KNaMg2H2F4 (Cmmm, #65) | r2SCAN+rVV10 | V/N 11.8 Å3/atom
silver(I) sulfide (Ag2S) (Pn-3m, #224) | r2SCAN+rVV10 | V/N 25.7 Å3/atom; vs observed: Ag2S (P21/c): volume 18.90 Å³/atom (diffraction)
ZnMn2N3 (Immm, #71) | r2SCAN | V/N 9.2 Å3/atom
AlSn6O8 (F-43m) | r2SCAN | V/N 17.8 Å3/atom
Ir2Pt3P10 (P21/c, #14) | HSEsol | V/N 14.9 Å3/atom
Sc3O4 (P2/c, #13) | r2SCAN | V/N 12.1 Å3/atom
Na2PbNiO4 (C2/c, #15) | r2SCAN | V/N 11.8 Å3/atom
Tl2MgNiAl10F36 (P-1, #2) | r2SCAN | V/N 12.2 Å3/atom
Be2AlVO6 (Cm) | r2SCAN | V/N 8.5 Å3/atom
Ba3Au4Al4 (Immm, #71) | r2SCAN | V/N 25.9 Å3/atom
GdLuO3 (R3c, #161) | r2SCAN | V/N 14.3 Å3/atom
Cd3Sn (I4/mmm, #139) | r2SCAN+rVV10 | V/N 22.8 Å3/atom
Pb2Bi2Te2Se3 (P-3m1, #164) | HSE06+D3 | V/N 29.4 Å3/atom
CaTaNbO4 (Pmc21, #26) | r2SCAN | V/N 12.6 Å3/atom
Sc2Pt6Zn11 (R-3m, #166) | r2SCAN | V/N 16.0 Å3/atom
Na5Ge3 (P63/mcm, #193) | r2SCAN | V/N 24.6 Å3/atom
Sc2Zr3Pt3 (P63/mcm, #193) | PBEsol | V/N 19.0 Å3/atom
MoTc2C2 (P-6m2, #187) | r2SCAN | V/N 10.9 Å3/atom
PaRuGe (Pnma) | r2SCAN | V/N 19.2 Å3/atom
Hf3CN (C2/m, #12) | r2SCAN | V/N 14.3 Å3/atom
V2WO8 (P212121) | r2SCAN+U | V/N 14.4 Å3/atom
ZnMn4FeN6 (C2/m, #12) | r2SCAN | V/N 9.2 Å3/atom
HgHf3Te6 (R3m, #160) | r2SCAN+rVV10 | V/N 31.2 Å3/atom
KNaSnSi3As6 (P-1, #2) | r2SCAN | V/N 25.8 Å3/atom
CaY6Bi2MgSe6 (Fm-3m, #225) | r2SCAN+rVV10 | V/N 25.8 Å3/atom
Ca2GeSe3 (Immm, #71) | r2SCAN+rVV10 | V/N 24.7 Å3/atom
ZnCo3S4 (P-4m2) | r2SCAN | V/N 18.3 Å3/atom
Gd3ZnO (Pm-3m, #221) | r2SCAN | V/N 22.0 Å3/atom
Zr2CH2 (P-3m1) | optB86b-vdW | V/N 10.6 Å3/atom
TaVO5 (P4/n, #85) | r2SCAN+U+rVV10 | V/N 12.6 Å3/atom; vs observed: TaVO5 (Pnma): volume 16.19 Å³/atom (diffraction)
WNiB2 (Pmma) | r2SCAN | V/N 9.3 Å3/atom
NaGaSb4 (Pc, #7) | r2SCAN+rVV10 | V/N 30.0 Å3/atom